Computed values

Q: What does PBEsol give for a neutral missing Ca atom in Ca2 Pt3 Rh1 [R-3m] (24-atom host supercell, chemical potentials taken from the elemental phases)?
A: The defect formation energy is 3.04 eV.

Q: What does SCAN+rVV10 give for a Na-on-Nb substitution in lithium niobite (LiNbO2) (1/8 substitution) (remark: doubtful: the moment doesn't fit the electron count, so bands are partly filled on this k-mesh)?
A: The net spin moment of the cell is 2.125 μB and the largest spin moment on one atom is 0.454 μB.

Q: What does r2SCAN give for the (100) surface of SrZn3 [Pmmn] (8.6 Å film)?
A: The mean distance to the nearest neighbour is 2.721 Å, the distance between the film's outermost nuclei is 6.742 Å and the shortest distance between two atoms is 2.514 Å.

Q: What does HSE06 give for Cr2GaC [R-3m]?
A: The net moment is 1.15 μB per atom.

Task: estimate the HSE06 result for As3 Ga5 N1 P1(010) [Cm] (5.7 Å thick film).
Answer: electron affinity 4.40 eV

Q: What does PET-MAD-S 1.6 (machine-learned potential) give for La3 Mg3 Pd1 Pt2 [P-62m]?
A: The energy of formation is -0.88 eV per atom.

Q: What does r2SCAN give for Ag3 Rb1 Se2 [C2/m]?
A: The lattice constant a is 16.64 Å, the lattice constant b is 4.396 Å and the lattice constant c is 8.997 Å.
Measurements on Ag3 Rb1 Se2 (C2/m) find a = 16.654, b = 4.407, c = 8.854 Å (diffraction, on the paper's own axes).

Q: What does PBEsol give for a P-on-Zn substitution in zinc telluride (ZnTe) [F-43m] (1/16 substitution)?
A: The calculated widest gap near the Fermi level is 1.099 eV and the calculated gap between filled and empty levels is 0.000 eV.
Experimentally, undoped ZnTe (F-43m) has a band gap of 2.26 eV (bulk).

Task: estimate the rev-vdW-DF2 result for As1 Ir1 Te1(010) [Pca2_1] (12.3 Å thick film) (remark: doubtful: it includes the strain energy of another functional's geometry).
Answer: surface energy 1.11 J/m²

Task: estimate the HSE06 result for a Mn-on-Rh substitution (4-fold site) in Al4 Cu1 La2 Rh3 [P-4m2] (1/12 substitution).
Answer: substitution energy 2.05 eV

Task: estimate the r2SCAN result for Co1 Mn1 Ni2(100) [I4/mmm] (5.2 Å thick film).
Answer: work function 4.54 eV

Task: estimate the r2SCAN result for C4 Hf1 W3 [C2/m].
Answer: lattice constant a 10.33 Å, lattice constant b 3.114 Å, lattice constant c 5.473 Å, density 14.87 g/cm³, mean distance to the nearest neighbour 2.157 Å and β of the conventional cell 99.08 °

Task: estimate the r2SCAN+rVV10 result for Ag1 Ni2 Zr2(101) [P4/mbm] (8.9 Å thick film).
Answer: work function 3.58 eV

Task: estimate the HSE06 result for Ti2Pd3 [Cmcm].
Answer: calculated band gap 0.00 eV

Task: estimate the HISS result for a Ru-on-Sc substitution (site 2 of 2) in scandium(III) sulfide (Sc2S3) [Fddd] (1/16 substitution) (remark: doubtful).
Answer: calculated widest gap near the Fermi level 2.167 eV
Experimentally, undoped Sc2S3 (Fddd) has a band gap of 2.8 eV.

Task: estimate the TM result for the (110) facet of nickel monoboride (NiB) [I4_1/amd] (5.2 Å thick film).
Answer: work function 5.34 eV

Q: What does v2-sregTM give for Ag1 Zr5(101) [P4/mmm] (12.2 Å thick film)?
A: The density of states within about 0.2 eV of the Fermi level is 1.155 states/eV per atom.

Q: What does B3LYP give for Bi11 Ge3 Se1 Te21 [P31m]?
A: The largest spin moment on one atom is 0.167 μB.

Task: estimate the r2SCAN result for Au8 In1(100) [C2/m] (4.3 Å thick film) (remark: doubtful).
Answer: density of states within about 0.2 eV of the Fermi level 0.278 states/eV per atom

Task: estimate the MACE-MPA-0 (machine-learned potential) result for K4InGa3S8 [P1].
Answer: energy of formation -0.98 eV per atom

Q: What does rev-vdW-DF2 give for Bi2 O2 Se3 Sr2(010) [C2/m] (8.1 Å thick film)?
A: The ionization potential is 4.57 eV.

Task: estimate the r2SCAN result for Au1 Ge2 Zr2(100) [P4/mbm] (13.6 Å thick film).
Answer: surface energy 1.59 J/m²

Q: What does PBEsol give for a neutral missing Te atom (next to 2 Cd and 2 Hg) in Cd1 Hg3 Te4 [P-4m2] (32-atom host supercell, chemical potentials taken from the elemental phases)?
A: The defect formation energy is 2.18 eV.

Task: estimate the optB86b-vdW result for Hg2 Mg1 S1 Se2 [Cmc2_1].
Answer: calculated band gap 0.33 eV